DFT results

Task: estimate the PBE0@PBE result for HfGeO4 [P-4m2, #115] (at 8 GPa).
Answer: calculated minimum direct band gap 3.336 eV

Task: estimate the MACE-MPA-0 (machine-learned potential) result for CuZnCr4O8 [I-4m2, #119] (remark: doubtful; without LO-TO splitting).
Answer: top zone-centre optical mode 602 cm⁻¹

Task: estimate the MACE-MPA-0 (machine-learned potential) result for AuCuSb [P4/nmm, #129] (remark: doubtful: it relaxed to a cell whose proportions differ from the given one's by over 8%).
Answer: volume 19.1 Å^3/atom

Q: What does SevenNet-l3i5+D3(BJ) (machine-learned potential) give for ordered In0.5Ga0.5S [P-6m2, #187]?
A: The volume is 24.1 Å^3/atom.

Task: estimate the r²SCAN result for Cr2Nb2C3 [I4/mmm, #139].
Answer: magnetic moment per atom 0.46 μ_B/atom

Task: estimate the r²SCAN result for W2TiVO8 [Cmm2, #35].
Answer: unit cell dimension a 6.640 angstrom, length of lattice vector b 6.731 angstrom, c-axis lattice parameter 5.727 angstrom, density 7.713 g/cc and average distance from each atom to its closest neighbor 1.926 angstrom

Q: What does PBE+U give for Gd3FeCo [C2/m, #12]?
A: The enthalpy of formation is -0.05 eV/atom.

Q: What does rigid-ion Morse (force field) give for TiSi3O8 [P3m1, #156] (+3% biaxial strain in the (10-10) plane)?
A: The volume is 19.1 Å^3/atom.

Task: estimate the PET-OMAD-S (machine-learned potential) result for SrPbTi2O6 [I-42m, #121] (-0.5% biaxial strain in the (001) plane).
Answer: volume 11.8 Å^3/atom

Q: What does PET-OMat-S (machine-learned potential) give for Ga2TeS [R-3m]?
A: The enthalpy of formation is -0.23 eV/atom.

Task: estimate the PBEsol result for perovskite-type RbNbO3 [Amm2, #38] (-4.5% biaxial strain in the (001) plane).
Answer: volume 12.7 Å^3/atom
As measured, unstrained RbNbO3 (Amm2) has a volume of 13.63 Å³/atom (300 K, diffraction).

Q: What does LDA give for Hf3Nb2C5 [R-3m]?
A: The enthalpy of formation is -0.89 eV/atom.

Task: estimate the PBE result for YInN2 [R-3m].
Answer: hole effective mass (harmonic mean over directions) 0.650 m₀

Task: estimate the LDA result for Sb2SeTe2 [R-3m] (on the lattice of Ga2SeTe2) (remark: doubtful).
Answer: N(E) within ~0.2 eV of E_F 0.047 states/eV per atom

Q: What does PET-OMat-S (machine-learned potential) give for TaW2MoC4 [Amm2, #38]?
A: The lowest ω_opt(Γ) (< 0 if imaginary) is 150.3 cm⁻¹.

Q: What does PBE give for ZnLa2P2Te [P-6m2, #187] (+1.5% biaxial strain in the (0001) plane, other dimensions held) (remark: without LO-TO splitting)?
A: The top zone-centre optical mode is 407 cm⁻¹.

Q: What does PBEsol give for Fe2NiB3 [Cmcm, #63] (-4.5% biaxial strain in the (001) plane)?
A: The N(E) within ~0.4 eV of E_F is 0.523 states/eV per atom, the degree of spin polarisation around E_F is -1.93 % and the largest atomic spin magnetic moment is 0.148 μ_B.

Q: What does PBE give for a freestanding sheet of GeSe (+0.75% biaxial strain in its plane)?
A: The average distance from each atom to its closest neighbor is 2.536 angstrom, the separation of the outermost nuclei along the surface normal is 2.597 angstrom, the shortest Se nearest-neighbour distance is 2.536 angstrom and the largest Se–ligand distance in the first coordination shell is 2.671 angstrom.

Q: What does PBE give for ordered Ge0.5Si0.5O2 [Cmmm, #65]?
A: The volume is 8.9 Å^3/atom.

Q: What does PET-OMat-S (machine-learned potential) give for Sr2MgReO6 [Fm-3m] (at 20 GPa)?
A: The volume is 11.3 Å^3/atom.
In the lab, Sr2MgReO6 (I4/mmm) at ambient pressure shows a volume of 12.30 Å³/atom (diffraction).

Q: What does PBEsol give for LiPdCd2 [Fm-3m, #225] (at 5 GPa)?
A: The bulk modulus B_0 is 113 GPa.

Q: What does vdW-DF2 give for ordered CuGa0.5Al0.5S2 [I-4, #82] (+2.25% biaxial strain in the (001) plane)?
A: The hole effective mass (harmonic mean over directions) is 0.558 m₀, the energy relative to the unstrained structure is 5.124 meV atom⁻¹ and the average in-plane stress (tensile positive) is 1.695 GPa.

Q: What does PET-OMat-S (machine-learned potential) give for CoNi2GeSi2 [Pm, #6] (+1.5% biaxial strain in the (001) plane)?
A: The energy relative to the unstrained structure is 2.913 meV atom⁻¹ and the average in-plane stress (tensile positive) is 2.577 GPa.

Task: estimate the PBEsol result for HfNbN2 [P4/mmm, #123].
Answer: N(E) within ~0.2 eV of E_F 0.428 states/eV per atom